First-principles data

ScTaH2 [Pmmm], (001) biaxial strain, ε = -1.5%
functional: PBEsol
volume per atom: 11 Å3/atom

body-centered cubic elemental lead
functional: r2SCAN
volume per atom: 31 Å3/atom
lab value: Pb (Fm-3m): volume = 30.33 Å³/atom (diffraction)

zirconium(IV) silicate [Cm]
functional: PBEsol
volume per atom: 23 Å3/atom
lab value: ZrSiO4 (I41/amd): volume = 10.90 Å³/atom (diffraction)

ordered Sc0.5In0.5N [Amm2]
functional: rev-vdW-DF2
volume per atom: 12 Å3/atom

MgCdHF3 [Cmcm], (001) biaxial strain, ε = +1.5%
functional: PBEsol
volume per atom: 13 Å3/atom

InGa5P3As3 [P3m1], at a pressure of 1.5 GPa
functional: PET-OMat-S+D3(BJ) (machine-learned potential)
volume per atom: 22 Å3/atom

CoNiAl2 [P21], at a pressure of 9 GPa
functional: r2SCAN
volume per atom: 11 Å3/atom

Ti3VO6 [R3], uniaxial [11-20] strain of +0.75%
functional: PBEsol
volume per atom: 10 Å3/atom

Sr2HfZrO6 [Amm2]
functional: PBEsol
volume per atom: 14 Å3/atom

NiPd [R-3m]
functional: PW91
volume per atom: 13 Å3/atom

SrPb [Cmcm], uniaxial [100] strain of +2%
functional: PBE+D3
volume per atom: 37 Å3/atom
lab value: unstrained SrPb (Cmcm): volume = 35.66 Å³/atom (diffraction)

ordered GaP0.8As0.2 [I-4]
functional: PBEsol
volume per atom: 21 Å3/atom

In2AlNP2 [P3m1], at a pressure of 4.5 GPa
functional: PET-MAD-S 1.6 (machine-learned potential)
volume per atom: 19 Å3/atom

PdTaNbSe6 [Cm], (001) biaxial strain, ε = +0.75%
functional: r2SCAN+rVV10
volume per atom: 23 Å3/atom

BaFe2PBi [I4mm]
functional: MACE-MPA-0 (machine-learned potential)
volume per atom: 21 Å3/atom

Y3TaO7 [C2221]
functional: MACE-MPA-0 (machine-learned potential)
volume per atom: 14 Å3/atom
lab value: volume = 13.17 Å³/atom (diffraction)

NiSi2 [Fm-3m], at 3 GPa
functional: RPBE
volume per atom: 13 Å3/atom
lab value: NiSi2 (Fm-3m) at ambient pressure: volume = 13.17 Å³/atom (diffraction)

ordered Cd0.2Hg0.8S [R3m], (0001) biaxial strain, ε = -2.4%
functional: Stillinger-Weber (force field)
volume per atom: 24 Å3/atom

ordered Sn0.5Ge0.5SSe [Pm], uniaxial [001] strain of +1.6%
functional: PET-OMAD-S+D3(BJ) (machine-learned potential)
volume per atom: 21 Å3/atom

TaNb3Co8 [P-4m2], -1% biaxial strain in the (001) plane
functional: PBE
volume per atom: 13 Å3/atom

beta-InSe [P63/mmc]
functional: LDA
volume per atom: 28 Å3/atom

WMo6C7 [P-6m2], at a pressure of 4 GPa
functional: MACE-MPA-0 (machine-learned potential)
volume per atom: 10 Å3/atom

ε-iron monosilicide [P213], (111) biaxial strain, ε = -1%
functional: SevenNet-l3i5 (machine-learned potential)
volume per atom: 11 Å3/atom

Mg10SSe8Te [Cm]
functional: PBEsol
volume per atom: 26 Å3/atom